Within DFT-PBE, β-N₄Sn₃ is found to have a volume of 17.1 Å³ per atom. Within DFT-PBE, Cu(111) surface (4.1 Å film) is found to have a density of states within about 0.2 eV of the Fermi level of 0.361 states/eV per atom. A neutral S vacancy defect (Vac_S) (next to 2 Mo and 1 W) in a sheet of ordered W₀.₅Mo₀.₅S₂ (36-atom cell) was studied in DFT-r2SCAN, where its ionization energy equals 5.90 eV. Within vdW-DF-cx, a two-dimensional structure of graphite (C) (space group No. 194) (4 layers) (remark: doubtful) is found to have a work function of 4.61 eV. Experiment gives C (graphene monolayer, P63/mmc) a work function of 4.4 eV (monolayer, UPS). ordered Si₀.₅Sn₀.₅(001) surface (space group No. 51) (18.3 Å film, hydrogen-capped) was studied in DFT-PBE, where its surface energy relative to the bulk and H2 molecules equals 0.843 J/m². Within DFT-PBEsol, a neutral interstitial B atom (Bᵢ) in C54 Si₂Ti (space group No. 70) (36-atom cell) is found to have a largest shift of a host atom of 0.333 Å. BaTiO3 (space group Amm2) was studied in DFT-PBEsol, where its lattice constant a equals 3.961 Å, its lattice constant b equals 5.684 Å and its lattice constant c equals 5.707 Å. When BaTiO3 (Amm2) is measured, a = 3.981, b = 5.671, c = 5.69 Å (diffraction, on the paper's own axes). Within DFT-PBEsol, PtCoAl (space group I4mm) is found to have a formation energy of -0.45 eV per atom. Within DFT-r2SCAN, a neutral As vacancy defect (Vac_As) in AsIn₃NP (space group No. 156) (24-atom cell) is found to have a mean outward shift of the defect site's first shell of neighbours of -0.177 Å and a largest shift of a host atom of 0.318 Å. Within DFT-PBEsol, Cs₂Pt₃S₄ (space group No. 69) is found to have a formation energy of -0.78 eV per atom. Within DFT-PBEsol, NbO₄V(100) surface (space group No. 44) (4.0 Å film) is found to have an electron affinity of 4.05 eV. The (110) surface of chalcopyrite AgGaS2 (space group I-42d) (6.1 Å film) was studied in SCAN, where its calculated smallest direct gap equals 2.330 eV. As measured, bulk AgGaS2 (I-42d) has a band gap of 2.76 eV (298 K). Within DFT-PBE, AuPt₃ (space group No. 221) is found to have a density of states within about 0.4 eV of the Fermi level of 1.103 states/eV per atom. Within optB88-vdW, the (110) surface of PtAgCuZn (space group Pmm2) (6.7 Å film) is found to have a calculated band gap of 0.00 eV. A (001) film of RhGe (about 10 Å thick, with Sb for the outermost Ge) was studied in DFT-PBE, where its work function equals 4.60 eV. CInTi₂ MAX phase was studied in PET-OMAD-S (machine-learned potential), where its volume equals 14.7 Å³ per atom.